First-principles data

wurtzite copper(I) hydride | optB86b-vdW | second-order elastic constant C33: 155 GPa | second-order elastic constant C44: 33.4 GPa | second-order elastic constant C66: 32.3 GPa
alpha-iron tetraphosphide in P2₁/c | HSE06 | heat of formation: -0.29 eV per atom
lawrencite (FeCl2) in R-3m, on the r2SCAN+U+rVV10 structure | r²SCAN+U+rVV10 with independent particles and r²SCAN+U+rVV10's gap, at long wavelengths | refractive index n: 1.92 | optical anisotropy Δn: 0.0899 [expt.: refractive index 1.57 (lawrencite, at 589 nm)]
monoclinic KLuW | SCAN | volume per atom: 12.7 Å^3/atom [expt.: volume 12.78 Å³/atom (293 K, diffraction)]
wurtzite gallium(III) nitride in P6₃mc | MS2 | second-order elastic constant C33: 378 GPa | second-order elastic constant C44: 90.8 GPa | second-order elastic constant C66: 108 GPa [expt.: C33 379 GPa (wurtzite), C44 100.1 GPa (wurtzite, 0 K, through-thickness acoustic resonance), C66 123 GPa]
Ca4PrO(BO3)3 in Cm | r²SCAN+D3 | electronic dielectric constant: 3.06
AuI in P42/ncm | B3LYP (remark: it relaxed far from the starting structure) | computed min. direct gap: 4.37 eV
Tl₂SnS₃ in C2/m | BLYP | volume per atom: 34.8 Å^3/atom [expt.: volume 27.15 Å³/atom (diffraction)]
hcp scandium in P6₃/mmc | PBEsol | longitudinal sound velocity: 5.73 km s⁻¹ | transverse sound speed cT: 3.31 km s⁻¹ | ΘD: 381 K [expt.: longitudinal speed of sound 5.57 km/s, transverse speed of sound 3.07 km/s (polycrystal, transducer transit time), Debye temperature 360 K (low-temperature value)]
zinc-blende cadmium telluride in F4̄3m | SCAN | lattice parameter a: 6.531 Å [expt.: a = 6.481 Å (zincblende, 298 K)]
RbAg2SbS4 in P3221 | r2SCAN | cohesive energy per atom: 3.09 eV per atom
cubic ferrosoferric oxide | PBE+D3 (remark: D3 may have made this false) | longitudinal sound velocity: 6.83 km s⁻¹ | transverse sound speed cT: 3.20 km s⁻¹ | ΘD: 492 K [expt.: longitudinal speed of sound 7.4 km/s (magnetite, mean value for mineral), transverse speed of sound 3407 m/s (magnetite, inverse spinel, single crystal, isotropic aggregate average from single-crystal constants, GHz ultrasonic interferometry), Debye temperature 314 K (300 to 800 K, effective value for Fe on octahedral B site only, from recoil-free fraction, Mössbauer line areas)]
AlB2-type magnesium diboride | AM05 | lattice parameter a: 3.064 Å | lattice parameter c: 3.493 Å [expt.: a = 3.086, c = 3.524 Å (hexagonal)]
α-molybdic oxide | r2SCAN | lattice parameter a: 14.433 Å | cell length b: 3.674 Å | lattice parameter c: 3.922 Å [expt.: a = 13.855, b = 3.696, c = 3.963 Å (diffraction, on the paper's own axes)]
Bi₃(TeO₆)(BO₃) in P6₃ | r²SCAN+rVV10 | heat of formation: -1.61 eV per atom
Heusler Co2TiSn in Fm-3m | r²SCAN0 | net magnetization: 0.51 μB per atom [expt.: net moment 0.492 μB/atom (at 5 K, by SQUID magnetometry, on a polycrystal)]
RbBiGeS₄ in P2₁/c, at the r2SCAN+rVV10 geometry | LC-ωPBE | computed band-gap energy: 7.02 eV [expt.: RbBiGeS4 (monoclinic): band gap 2.23 eV]
B2 LuIr in Pm-3m | MS2 | volume per atom: 18.3 Å^3/atom [expt.: volume 18.50 Å³/atom (diffraction)]
MnPd in Pm3̄m | BLYP | site-resolved spin magnetic moment of Mn: 3.82 μ_B [expt.: MnPd (CuAuI type, P4/mmm): ordered moment 4.4 μB (for Mn, 298 K, neutron diffraction)]
CuSO4 in Pnma | PBE | lattice parameter a: 8.434 Å | cell length b: 6.842 Å | lattice parameter c: 5.068 Å [expt.: a = 8.39, b = 6.69, c = 4.83 Å (diffraction, on the paper's own axes)]
1T-chromium ditelluride | r²SCAN+rVV10 | longitudinal sound velocity: 3.04 km s⁻¹ | transverse sound speed cT: 1.57 km s⁻¹ | ΘD: 172 K
tetragonal lead(II) tungstate | LDA | low-frequency dielectric constant: 19.7 [expt.: static permittivity 21.4 (ceramic, microwave frequency)]
SmCrO₃ (samarium chromite) in Pnma | PBE+U | heat of formation: -3.10 eV per atom
NbS₂Cl₂ in C2/m | PBE+D3 | lattice parameter a: 6.219 Å | cell length b: 11.087 Å | lattice parameter c: 6.627 Å | angle β between lattice vectors a and c: 110.89 ° [expt.: a = 6.278, b = 11.091, c = 6.693 Å (crystal structure determination, on the paper's own axes)]
RbSc(SeO₃)₂ in P6₃mc | B3LYP | computed min. direct gap: 6.21 eV [expt.: optical gap 4.9 eV (298 K, UV-vis diffuse reflectance)]
Y3Ga5O12 in Ia-3d | revTPSS | lattice parameter a: 12.345 Å [expt.: a = 12.273 Å]
Ba₂GaSe₄ in P2₁/c | PBE | heat of formation: -1.45 eV per atom
akimotoite (MgSiO3) in R-3 | vdW-DF3-opt2 | lattice parameter a: 4.760 Å | lattice parameter c: 13.604 Å [expt.: a = 4.744, c = 13.566 Å (akimotoite, 298 K)]
cadmium silicon phosphide chalcopyrite | PBEsol | lattice parameter a: 5.639 Å | lattice parameter c: 10.517 Å [expt.: a = 5.678, c = 10.431 Å (chalcopyrite, 298 K)]
half-Heusler HfPdSn | r2SCAN | lattice parameter a: 6.325 Å [expt.: a = 6.299 Å (diffraction)]
alpha-manganese(II) orthosilicate | PBE | modulus of elasticity in shear (isotropic): 38.6 GPa | E_iso: 104 GPa | Poisson's ratio of a randomly oriented polycrystal: 0.349 | second-order elastic constant C11: 144 GPa | second-order elastic constant C12: 83.8 GPa | second-order elastic constant C13: 74.8 GPa [expt.: shear modulus 54 GPa (olivine, single crystal, 298 K, isotropic average), Poisson's ratio 0.315 (300 K, isotropic, derived from measured elastic moduli)]
skutterudite rhodium triantimonide | PBE0 | computed min. direct gap: 0.74 eV